First-principles data

Calculations on L12 ScPd3 with DFT (r2SCAN) yield a magnetic moment per atom of 0.0 μB/atom. With DFT (PBE), we obtain for NbBe3 [No. 166] a modulus of elasticity in shear of 127.1 GPa and a Young's modulus E of 299 GPa. Calculations on As4Se2S3 [P21/m] with r2SCAN+D4 yield a crystallographic density Dx of 3.83 g/cc and an E_hull (compound itself excluded from the hull) of 19 meV/atom. Calculations on (PH3S)(PH3Se) [No. 1] with r2SCAN+D4 yield a crystallographic density Dx of 1.94 g/cc. With hybrid DFT (HSE06), we obtain for ZnSi4P4Br2 [No. 166] a calculated minimum direct band gap of 2.51 eV. Calculations on tetragonal BaCoS2 (double counting: fixed, kelvin: 600) with PBEsol+DMFT at 600 K with a fixed double counting, paramagnetic yield a DMFT bandgap Eg in the PM phase of 0.0 eV, a DFT+DMFT mass enhancement factor of 2.9, a Sommerfeld coefficient γ per formula unit from DMFT of 21.4 mJ/(mol K²), a maximum persistent local magnetic moment along one axis in the paramagnetic state (DMFT) of 1.2 μ_B and a largest equal-time local moment ⟨m_z²⟩^(1/2) from dynamical mean-field theory (DMFT) of 1.77 μ_B. Calculations on CuFeO(PO4) [No. 15] with r2SCAN+U yield a maximum local magnetic moment of 4.01 μ_B, a saturation magnetization of 0.00 T and an energy gain of the FM state over the most stable alternative spin configuration of -61 meV per magnetic atom. Calculations on TlSnS2 [No. 12] with DFT (r2SCAN) yield a crystallographic density Dx of 6.38 g/cc, an E_hull (compound itself excluded from the hull) of 62 meV/atom, an atomisation energy per atom of 3.25 eV atom⁻¹ and a total DOS at the Fermi energy of 0.44 per eV per atom. With DFT (r2SCAN), we obtain for Gd4Ga2O [I4/mmm] a bulk modulus B0 of 73 GPa. With DFT (r2SCAN), we obtain for ordered CsGe0.5Si0.5 [No. 15] a magnetic moment per atom of 0.0 μB/atom. With DFT (r2SCAN), we obtain for Rb2ZnCo2S4 [No. 134] a maximum local magnetic moment of 2.27 μ_B, a saturation magnetization of 0.00 T and an energy gain of the FM state over the most stable alternative spin configuration of -102 meV per magnetic atom. Calculations on ordered Ga2Se0.5S2.5 [No. 1] with hybrid DFT (HSE06) yield a calculated Eg of 2.5 eV. Calculations on VSiP [No. 12] with DFT (r2SCAN) yield a modulus of elasticity in shear of 96 GPa and a Young's modulus E of 233 GPa. With hybrid DFT (HSE06), we obtain for CsLuI3 [No. 194] a V/N of 44 Å³ per atom. Calculations on InAlP2 [I-42d] with HSEsol yield a calculated Eg of 2.2 eV. Experiment gives In0.5Al0.5P (zincblende random alloy, F-43m) a smallest direct gap of 2.6 eV (film, low-temperature optical absorption). With DFT (r2SCAN), we obtain for CaF2 [Fm-3m] a magnetic moment per atom of 0.0 μB/atom.